Calculated properties

SrAg₅ in P6/mmm by PET-OMat-S (machine-learned potential) => mean atomic volume 22.4 A^3/atom [experiment: volume 21.47 Å³/atom (diffraction)]
cristobalite-like GeSe₂ in I4̄2d by PET-OMat-S (machine-learned potential) => mean atomic volume 29.9 A^3/atom
HfTi₂N₃ in C2/m, C2/m order by RPBE => mean atomic volume 10.6 A^3/atom
GeZrCSn in Pmm2 by DFT (PBE) => mean atomic volume 21.5 A^3/atom
SnSi₃C₂Ge₂ in P3m1 by DFT (PBEsol) => mean atomic volume 17.0 A^3/atom
Mg₂CuZnS₄ in P4mm by PET-OMAD-S (machine-learned potential) => mean atomic volume 16.1 A^3/atom
W₂Mo₂S₅Se₃ in P3m1, +2.4% biaxial strain in the (0001) plane by rVV10 => mean atomic volume 20.3 A^3/atom
TiPtSi in Pnma by PET-OMat-S (machine-learned potential) => mean atomic volume 15.0 A^3/atom
Pb₂LaNbO₆ in Pmm2, -2% uniaxial strain along [001] by MACE-MPA-0 (machine-learned potential) => mean atomic volume 18.0 A^3/atom
VMn3O8 in C2/m by DFT (PBE) (remark: doubtful) => mean atomic volume 9.6 A^3/atom
orthorhombic perovskite SrZrO₃ in Pnma by DFT (PBEsol) => mean atomic volume 13.7 A^3/atom [experiment: volume 13.79 Å³/atom (diffraction)]
Fe₃GaBi in R3̄m, -1.6% biaxial strain in the (0001) plane by PET-OMat-S (machine-learned potential) => mean atomic volume 15.2 A^3/atom
Sr₄RhTaO₈ in C2/m by DFT (PBEsol) => mean atomic volume 13.9 A^3/atom
NaLiNb₂O₆ in R3, +1.5% biaxial strain in the (11-20) plane by DFT (PBEsol) => mean atomic volume 11.6 A^3/atom
ScInN₂ in P6̄m2, +1.2% uniaxial strain along [0001] by PET-OMat-S (machine-learned potential) => mean atomic volume 14.5 A^3/atom
PrPdInO₄ in I4mm by DFT (PBE) => mean atomic volume 13.3 A^3/atom